Benchmark for pyrochlore Lu2V2O7 (Fd-3m)

### Curie-Weiss temperature
| source | value | notes |
|---|---|---|
| measured | 97.4 K | from the high-temperature magnetic susceptibility, on a powder |
| r2SCAN+U | 86 K | calculated |
| r2SCAN+U fit to orders | 86 K | calculated |
| r2SCAN+U+rVV10 fit to orders | 86 K | calculated |